formula, space group, case, method, remark, result, lab value
C6H2Br2N2O, P212121, at p = 1 GPa, rev-vdW-DF2, -, mean electron effective mass 3.99 electron masses, -
UMn2Ge2, I4/mmm, +2.4% biaxial strain in the (001) plane, MACE-MPA-0 (machine-learned potential), -, volume 17 Å³ per atom, unstrained UMn2Ge2 (I4/mmm): volume 17.12 Å³/atom (diffraction)
Ba2FeF6, I4/mmm, -, SevenNet-0 (machine-learned potential), -, bulk modulus 47 GPa, -
Se2S, P21, -, r²SCAN+D3(BJ), -, volume 27 Å³ per atom, -
InAsF6, R-3, -, r²SCAN, -, hole mass (harmonic mean over directions) 4.166 m_e, -
Ru3CuGa4, R-3m, -, r²SCAN, -, density of states within about 0.2 eV of the Fermi level 0.255 states/eV per atom, -
Mg4La4Li3CdIn4, P-43m, -, r²SCAN, -, Poisson's ratio (Hill average) 0.269; longitudinal speed of sound in a polycrystal 3.889 km/s; transverse speed of sound in a polycrystal 2.185 km/s; elastic Debye temperature 245.7 K, -
RbMoBr6, R-3m, -, r²SCAN, -, lattice constant a 10.10 Å; lattice constant c 9.054 Å; density 4.117 g/cm³; mean distance to the nearest neighbour 2.650 Å, -
C14H10N4S4, P-1, at p = 1 GPa, r²SCAN+D3(BJ), -, density of states within about 0.4 eV of the Fermi level 0.135 states/eV per atom, -
MnFeCo2Pb2, Pmc21, -, MACE-MPA-0 (machine-learned potential), -, formation energy 0.4 eV per atom, -
BaMgCu5P2, P4/mmm, -, HSE, doubtful: it includes the strain energy of another functional's geometry, formation energy -0.4 eV per atom, -
Co4Ni4N, I4/mmm, +3.6% uniaxial strain parallel to [001], SevenNet-l3i5 (machine-learned potential), -, "energy relative to the unstrained cell 11.51 meV/atom; uniaxial stress, positive in tension 10.28 GPa", -
RaO, F-43m, -, PET-MAD-S 1.6 (machine-learned potential), -, energy relative to the rocksalt structure -25.11 meV/atom, -
N2O, Pnma, +2.25% [001]/[100] shear strain, mTASK, -, hole mass (harmonic mean over directions) 4.373 m_e, -
3R-Ta2CS2, -, -, r²SCAN+D3(BJ), -, density of states within about 0.2 eV of the Fermi level 0.263 states/eV per atom, -
Nb2Au3, I4/mmm, -, PET-MAD-S 1.6 (machine-learned potential), -, bulk modulus 153 GPa, -
Ga2SiSe, I-42d, +4.5% [100]/[001] shear strain, GGA-PBEsol, -, calculated band gap 0.7 eV, -
TaNiPt, C2/m, -, r²SCAN, -, density of states within about 0.4 eV of the Fermi level 0.406 states/eV per atom, -
W2SSeTe2, P3m1, -, r²SCAN+D3(BJ), -, calculated smallest direct gap 1.181 eV, -
PtS, P42/mmc, -1.5% biaxial strain in the (001) plane, WC, without LO-TO splitting, highest zone-center phonon frequency 474 cm⁻¹, -
Mg4Zn3O7, R-3m, -, DFT-LDA, -, mean electron effective mass 0.31 electron masses, -
Cs2RbHg12As9, Cmmm, -, GGA-PBEsol, -, volume 26 Å³ per atom, -
Hf2LuCo9, R-3m, -, PET-OMat-S (machine-learned potential), -, elastic constant C44 63.74 GPa; Poisson's ratio (Hill average) 0.309; longitudinal speed of sound in a polycrystal 4.607 km/s; transverse speed of sound in a polycrystal 2.421 km/s; elastic Debye temperature 340.8 K, -
HfZrIr2Co2Cd2, P-4m2, -, r²SCAN, -, elastic constant C33 242.8 GPa; elastic constant C44 97.89 GPa; Poisson's ratio (Hill average) 0.332; longitudinal speed of sound in a polycrystal 4.640 km/s; transverse speed of sound in a polycrystal 2.327 km/s; elastic Debye temperature 308.8 K, -
Ca4Ti3O10, I4/mmm, -, r²SCAN, -, mean electron effective mass 0.64 electron masses, -
Na5PO4Te, P4/nmm, -, BEEF-vdW, -, bulk modulus 37 GPa, -
Tl2ZnF4, I4/mmm, -, GLLB-SC, -, calculated smallest direct gap 6.512 eV, -
NbRh5, Cmmm, "(010) biaxial strain, ε = -2.4%", GGA-PBEsol, -, "density of states within about 0.2 eV of the Fermi level 0.831 states/eV per atom; energy relative to the unstrained cell 25.24 meV/atom; mean in-plane stress, positive in tension -12.08 GPa", -
Ti2TaNbCo2Al10, I4/mmm, -, HISS, -, volume 15 Å³ per atom, -
Co5Pd4, I4/mmm, -, PET-OMat-S (machine-learned potential), -, formation energy 0.0 eV per atom, -
Fr2NaLiSe2, P-4m2, +3% uniaxial strain along [100], r²SCAN, -, volume 33 Å³ per atom, -
CuGeAsSe, R3m, -, MACE-MPA-0 (machine-learned potential), -, shear modulus (Hill average) 21.20 GPa; Young's modulus (Hill average) 56.43 GPa; elastic constant C11 86.46 GPa; elastic constant C12 46.03 GPa; elastic constant C13 33.57 GPa; elastic constant C33 101.3 GPa, -